Computed values

Cd3Be3SSe5 in P3m1 by PET-MAD-S 1.6+D3(BJ) (machine-learned potential) => volume 22 Å^3/atom
barium molybdenum chromium oxide (Ba4MoCr3O12) in I4/mmm, tetragonal by PBE+U => volume 13 Å^3/atom
rubidium hydroxide in P21/m, monoclinic, ε_biax = +0.8% in the (001) plane by PET-OMAD-S (machine-learned potential) => volume 17 Å^3/atom
platinum nickel germanide (Pt4Ni2Ge3) in Amm2, orthorhombic, under uniaxial strain of +0.5% in the [001] direction by DFT-PBEsol => volume 14 Å^3/atom
C2N3Ta5 in R-3m, rhombohedral by PET-OMat-S (machine-learned potential) => volume 11 Å^3/atom
ordered Al0.75In0.25P in P-43m, cubic, under uniaxial strain of +1% in the [001] direction by PET-OMAD-S (machine-learned potential) => volume 22 Å^3/atom
cubic perovskite lithium barium fluoride by PET-MAD-S 1.6 (machine-learned potential) => volume 13 Å^3/atom
FeB-type titanium monosilicide, under uniaxial strain of +1% in the [010] direction by PET-OMat-S (machine-learned potential) => volume 15 Å^3/atom
ZnCdGaAl3O8 in R3m, +0.75% biaxial strain in the (0001) plane by DFT-PBEsol => volume 10 Å^3/atom
Bi2Hf4KNaO12 in Pmm2, orthorhombic, ε_biax = +0.5% in the (100) plane by SevenNet-l3i5 (machine-learned potential) => volume 14 Å^3/atom
lead metastannate in Amm2, orthorhombic by MACE-MPA-0 (machine-learned potential) => volume 14 Å^3/atom [experiment: PbSnO3 (Fd-3m): volume = 15.39 Å³/atom (diffraction)]
Cs2CdPbBr6 in P4/mmm by DFT (LDA) => volume 35 Å^3/atom
Li2Nb3S6Te in Amm2, orthorhombic by DFT-PBEsol => volume 19 Å^3/atom
SnSb in P6/mmm, at 1.5 GPa by PET-OMat-S (machine-learned potential) => volume 28 Å^3/atom [experiment: SnSb (Fm-3m) at ambient pressure: volume = 28.79 Å³/atom (diffraction)]
Ta6Mo intermetallic in C2/m, monoclinic by EAM (force field) => volume 18 Å^3/atom
hexagonal close-packed titanium, ε_biax = -1% in the (0001) plane by GFN1-xTB (tight binding) => volume 18 Å^3/atom [experiment: unstrained Ti (P63/mmc): volume = 17.64 Å³/atom (diffraction)]